Compound	Symmetry	Case	Theory	Remark	Result	measured
alpha-Li3N	-	-2.4% biaxial strain parallel to (0001)	PBEsol	-	lattice constant a 3.523 Å; lattice constant c 3.858 Å; density 1.395 g/cm³; mean distance to the nearest neighbour 1.981 Å; shortest distance from N to its first shell of neighbours 1.929 Å; longest distance from N to its first shell of neighbours 2.034 Å	unstrained Li3N (P6/mmm): a = 3.648, c = 3.875 Å (293 K, powder X-ray diffraction), density 1.27 g/cm³
hexagonal WC	P-6m2	+3% uniaxial strain along [11-20]	r²SCAN	-	lattice constant a 2.914 Å; lattice constant c 2.826 Å; density 15.36 g/cm³; mean distance to the nearest neighbour 2.193 Å; shortest distance from C to its first shell of neighbours 2.193 Å; longest distance from C to its first shell of neighbours 2.218 Å	unstrained WC (hexagonal WC, P-6m2): a = 2.906, c = 2.837 Å (ceramic, X-ray diffraction); unstrained WC (hexagonal, P-6m2): density 15.72 g/cm³
2H β-GaSe	-	uniaxial [0001] strain of +1%	HSE06+D3	-	lattice constant a 3.758 Å; lattice constant c 16.55 Å; density 4.880 g/cm³; mean distance to the nearest neighbour 2.454 Å; shortest distance from Ga to its first shell of neighbours 2.451 Å; longest distance from Ga to its first shell of neighbours 2.458 Å	unstrained GaSe (hexagonal, P63/mmc): density 5.03 g/cm³; unstrained GaSe (β, hexagonal, P63/mmc): a = 3.742, c = 15.919 Å
ZrTe2	P63mc	-	r²SCAN+D3(BJ)	-	lattice constant a 3.986 Å; lattice constant c 13.73 Å; density 6.088 g/cm³; mean distance to the nearest neighbour 2.903 Å	ZrTe2 (P-3m1): density 6.38 g/cm³
Mg3Hg2SeTe4	R3m	-	HSE06	-	lattice constant a 4.539 Å; lattice constant c 55.31 Å; density 5.368 g/cm³; mean distance to the nearest neighbour 2.761 Å; shortest distance from Mg to its first shell of neighbours 2.689 Å; longest distance from Mg to its first shell of neighbours 2.809 Å	-
Y2SbO2	No. 139	-	r²SCAN	-	lattice constant a 3.843 Å; lattice constant c 13.29 Å; density 5.611 g/cm³; mean distance to the nearest neighbour 2.477 Å	-
C3H5NTe2	No. 2	-	HSE06+D3	-	lattice constant a 6.041 Å; lattice constant b 7.238 Å; lattice constant c 8.612 Å; density 2.974 g/cm³; mean distance to the nearest neighbour 1.277 Å; shortest distance from C to its first shell of neighbours 1.089 Å	-
CaBi2HfO6	R3	-	r²SCAN	-	lattice constant a 5.902 Å; lattice constant c 14.81 Å; density 8.166 g/cm³; mean distance to the nearest neighbour 2.150 Å	-
lanthanum scandium aluminum oxide LaScAl2O6	No. 44	-	r²SCAN	-	lattice constant a 5.300 Å; lattice constant b 7.414 Å; lattice constant c 5.227 Å; density 5.398 g/cm³; mean distance to the nearest neighbour 1.961 Å; shortest distance from Sc to its first shell of neighbours 2.159 Å	-
L12 TiPd3	Pm-3m	-2.4% uniaxial strain along [111]	r²SCAN	-	lattice constant a 3.884 Å; density 10.41 g/cm³; mean distance to the nearest neighbour 2.718 Å; shortest distance from Ti to its first shell of neighbours 2.718 Å; longest distance from Ti to its first shell of neighbours 2.774 Å; mean transverse strain 0.659 %	unstrained TiPd3 (Pm-3m): a = 3.82 Å (diffraction)
calcium lanthanum yttrium telluride CaLaY2Te4	No. 10	-	r²SCAN	-	lattice constant a 7.715 Å; lattice constant b 4.431 Å; lattice constant c 7.725 Å; density 5.777 g/cm³; mean distance to the nearest neighbour 3.112 Å	-
chromium antimonide CrSb2	No. 34	uniaxial [100] strain of -1%	PBEsol	-	lattice constant a 5.887 Å; lattice constant b 6.825 Å; lattice constant c 3.263 Å; density 7.486 g/cm³; mean distance to the nearest neighbour 2.647 Å; shortest distance from Cr to its first shell of neighbours 2.647 Å	unstrained CrSb2 (loellingite, Pnnm): density 7.25 g/cm³ (80 K)
TiPtS2Se2	P-3m1	-0.75% biaxial strain in the (11-20) plane	r²SCAN+rVV10	-	lattice constant a 3.555 Å; lattice constant c 11.23 Å; density 6.249 g/cm³; mean distance to the nearest neighbour 2.466 Å; shortest distance from Pt to its first shell of neighbours 2.480 Å; longest distance from Pt to its first shell of neighbours 2.484 Å	-
lithium nickel bromide Li2NiBr5	No. 8	-	PBEsol	-	lattice constant a 9.992 Å; lattice constant b 8.751 Å; lattice constant c 5.257 Å; density 4.009 g/cm³; mean distance to the nearest neighbour 2.444 Å; β of the conventional cell 121.7 °	-
WV3Si2C6	No. 156	P3m1 ordered phase, 17% dissimilar pairs	PBEsol	-	lattice constant a 3.114 Å; lattice constant c 15.97 Å; density 5.757 g/cm³; mean distance to the nearest neighbour 1.916 Å	-
Fe-Co-Zn compound FeCo5Zn2	No. 139	-	PBEsol	-	lattice constant a 3.932 Å; lattice constant c 11.46 Å; density 9.019 g/cm³; mean distance to the nearest neighbour 2.408 Å	-
Y2Pd3ZnSi4	P-4m2	+1% biaxial strain in the (001) plane	r²SCAN	-	lattice constant a 4.129 Å; lattice constant c 10.08 Å; density 6.522 g/cm³; mean distance to the nearest neighbour 2.562 Å; shortest distance from Y to its first shell of neighbours 3.130 Å; longest distance from Y to its first shell of neighbours 3.269 Å	-
chromium iridium telluride CrIrTe	No. 63	under 4 GPa	rVV10	-	lattice constant a 3.781 Å; lattice constant b 15.98 Å; lattice constant c 3.878 Å; density 10.54 g/cm³; mean distance to the nearest neighbour 2.522 Å	-
In4AlN5	Cm	-	r²SCAN	-	lattice constant a 11.43 Å; lattice constant b 3.431 Å; lattice constant c 8.456 Å; density 6.399 g/cm³; mean distance to the nearest neighbour 2.053 Å; β of the conventional cell 119.4 °	-
sodium rhodium fluoride NaRhF6	No. 148	+1% biaxial strain parallel to (0001)	r²SCAN	doubtful: the cell may not be fully relaxed	lattice constant a 5.137 Å; density 3.595 g/cm³	unstrained NaRhF6 (R-3): a = 5.24, c = 14.62 Å (powder XRD)
potassium scandium bismuth oxide KScBi2O6	No. 146	R3 ordered phase, 100% dissimilar pairs	HSE06	-	lattice constant a 5.682 Å; lattice constant c 16.07 Å; density 6.632 g/cm³; mean distance to the nearest neighbour 2.170 Å	-
hafnium nickel germanide HfNiGe	No. 62	-	r²SCAN	-	lattice constant a 6.482 Å; lattice constant b 3.844 Å; lattice constant c 7.258 Å; density 11.38 g/cm³; mean distance to the nearest neighbour 2.501 Å; shortest distance from Ni to another atom 2.395 Å	a = 6.5, b = 3.81, c = 7.29 Å (quoted from experiment, on the paper's own axes)
thallium copper oxide TlCuO2	No. 194	-1.5% biaxial strain parallel to (0001)	r²SCAN	-	lattice constant a 3.425 Å; lattice constant c 11.85 Å; density 8.278 g/cm³; mean distance to the nearest neighbour 1.934 Å; shortest distance from O to its first shell of neighbours 1.818 Å; longest distance from O to its first shell of neighbours 1.818 Å	-
MnFe5GeGa	No. 38	uniaxial [010] strain of +1.5%	PBEsol	-	lattice constant a 4.083 Å; lattice constant b 5.156 Å; lattice constant c 8.734 Å; density 8.606 g/cm³; mean distance to the nearest neighbour 2.455 Å; shortest distance from Fe to its first shell of neighbours 2.425 Å	-